DFT-PBE gives WTiSi2 (space group P-6m2, hexagonal) a Debye temperature ΘD from the average sound velocity of 431.1 K.

MACE-MPA-0 (machine-learned potential) predicts that Be2CrCo (space group Fm-3m, cubic) has a longitudinal wave velocity of the polycrystalline aggregate of 7.230 km s⁻¹, a S-wave velocity of the polycrystalline material of 4.085 km s⁻¹ and a Debye temperature ΘD from the average sound velocity of 639.8 K.

DFT-PBE gives Cd2MgZnTe4 (space group Aem2, orthorhombic) a directionally averaged hole effective mass (harmonic mean) of 0.224 m₀ and a relative energy vs. I-4 ordering of 2.560 meV atom⁻¹.

When GaN (2H, P63mc) is measured, the band gap is 3.4 eV. DFT-r2SCAN predicts that rocksalt GaN (space group Fm-3m, cubic) has a theoretical direct gap Eg,dir of 3.343 eV.

DFT (LDA) predicts that ZrNiSi2 (space group Pmn2_1, orthorhombic) (+3% uniaxial deformation along [001]) has a density of states within about 0.2 eV of the Fermi energy of 0.333 states/eV per atom.

As measured, AlP (phase not stated) has a band gap of 2.45 eV (approximate). DFT-PBE gives AlP (space group R-3m, rhombohedral) a theoretical bandgap energy of 0.74 eV.

PET-OMat-S (machine-learned potential) gives AlMoN2 (space group P-3m1, trigonal) an incompressibility of 289 GPa.

In the lab, CdSnAs2 (I-42d) shows a Young's modulus of 75.3 GPa and a transverse speed of sound of 2.06 km/s. MACE-MPA-0 (machine-learned potential) gives CdSnAs2 (space group P-4m2, tetragonal) a G_VRH of 12.39 GPa, a Hill Young's modulus EH of 34.13 GPa, an energy relative to the I-42d phase of 21.31 meV atom⁻¹, a Poisson's ratio νH in the Hill approximation of 0.377, a longitudinal wave velocity of the polycrystalline aggregate of 3.428 km s⁻¹ and a S-wave velocity of the polycrystalline material of 1.522 km s⁻¹.

DFT-PBE gives HfZrO4 (space group P-4m2) (-1% uniaxial strain along [100]) an E(ε) − E(0) of 0.756 meV atom⁻¹ and a σ (uniaxial, tension positive) of -2.100 GPa.

GW (G₀W₀@PBE) predicts that AlInGa2O6 (space group P-3m1, trigonal) ((0001) plane strained biaxially by +1%) has a theoretical bandgap energy of 3.73 eV.

PBE+D3(BJ) predicts that NaGaSe2 (space group P-6m2) (on the lattice of InGaSe2) has an average nearest-neighbor distance ⟨dNN⟩ of 2.595 Å and an average distance from the Na site to its 4 nearest neighbors of 2.824 Å.

rev-vdW-DF2 gives TiWTe4 (space group P-6m2, hexagonal) (fixed NbWTe4 cell) a density of states within about 0.2 eV of the Fermi energy of 0.341 states/eV per atom.

r2SCAN+D3(BJ) predicts that NbMo2S3Se3 (space group P3m1, trigonal) has a mean atomic volume of 19.4 Å³/atom.

DFT-HSE06 gives Hf3TiS8 (space group P-4m2, tetragonal) a theoretical bandgap energy of 1.22 eV.

PET-MAD-S 1.6 (machine-learned potential) predicts that MgZn2Te3 (space group P-4m2, tetragonal) (strained +2.25% in shear between [100] and [001]) has an E(ε) − E(0) of 1.254 meV atom⁻¹ and a τ_shear of 0.580 GPa.

DFT (LDA) predicts that SrMgSe2 (space group R-3m, rhombohedral) (remark: doubtful: it includes the strain energy of another functional's geometry) has a formation enthalpy of -1.66 eV per atom.

DFT-PBE predicts that a free-standing 2D crystal of VTeSe has a lowest ω_opt(Γ) (< 0 if imaginary) of 100.9 1/cm.

DFT-PBE predicts that Ge2STe (space group P4/mmm, tetragonal) (at p = 6 GPa) has a volume strain εV of -8.780 %.

HSE06@PBE predicts that Ag2TaNbO6 (space group R-3) (+2% uniaxial strain along [0001]) has a theoretical bandgap energy of 3.36 eV.

When unstrained LiFePO4 (orthorhombic olivine, Pnma) is measured, the saturation moment per atom is 0.6286 μB (single crystal, in a saturating field, 5 K, pulsed-field magnetization). LDA+U predicts that LiFePO4 (space group R-3, rhombohedral) ((0001) plane strained biaxially by +1.5%) (remark: not the ground state) has a net magnetic moment μ of 0.00 Bohr magnetons per atom.

DFT-PBE gives PtPdSi2 (space group Pmn21) (-4.5% uniaxial strain along [100]) a theoretical bandgap energy of 0.00 eV.

DFT-PBE gives RuIrSi4 (space group P4/mmm, tetragonal) ((110) plane strained biaxially by +1%) an a-axis lattice constant of 3.886 Å, a cell length c of 6.146 Å, a calculated density of 7.261 g/cm^3, an average nearest-neighbor distance ⟨dNN⟩ of 2.472 Å, a minimum distance from Ru to its nearest neighbors of 2.469 Å and a maximum first-shell bond length around ruthenium of 2.469 Å.

PW91 predicts that Mg4SeTe3 (space group P3m1, trigonal) has a theoretical bandgap energy of 2.01 eV.

PET-OMat-S (machine-learned potential) gives Cu2Mn2PAs (space group P4mm, tetragonal) (remark: without LO-TO splitting) a highest optical phonon frequency at Γ of 371 1/cm.

PBE+D3(BJ) predicts that HfZrS2Se2 (space group P-3m1) (+2% uniaxial strain along [1-100]) has a mean strain normal to the load axis of -0.347 %.

DFT (LDA) predicts that NaAgCuF4 (space group Pc) has a net magnetic moment μ of 0.14 Bohr magnetons per atom.

DFT-PBE gives ZnCr2O4 (space group Fd-3m) (remark: not the ground state) a net magnetic moment μ of 0.86 Bohr magnetons per atom.

When Nd2S2Te (P-3m1) is measured, the volume is 28.33 Å³/atom (diffraction). DFT-r2SCAN gives Nd2S2Te (space group P-3m1, trigonal) (remark: doubtful: the cell isn't fully relaxed) a mean atomic volume of 28.6 Å³/atom.

DFT (LDA) predicts that a free-standing 2D crystal of TaNbS2Se2 (strained -0.8% along both in-plane axes) has an average nearest-neighbor distance ⟨dNN⟩ of 2.482 Å, a distance between the outermost atomic planes of 3.427 Å, a minimum distance from Se to its nearest neighbors of 2.568 Å and a maximum first-shell bond length around selenium of 2.576 Å.

In the lab, unstrained Fe0.4Ni0.6 (alloy, Fm-3m) shows a saturation moment per atom of 1.45 μB. DFT-PBE gives Fe2Ni3 (space group R-3m) (+0.75% biaxial strain in the (0001) plane) a net magnetic moment μ of 1.39 Bohr magnetons per atom.

PBE0@PBE gives a free-standing 2D crystal of MoSe2 a VBM depth below vacuum of 5.86 eV.

WC predicts that Y2NBr3 (space group Ibam, orthorhombic) (at p = 3 GPa) has a directionally averaged hole effective mass (harmonic mean) of 0.608 m₀.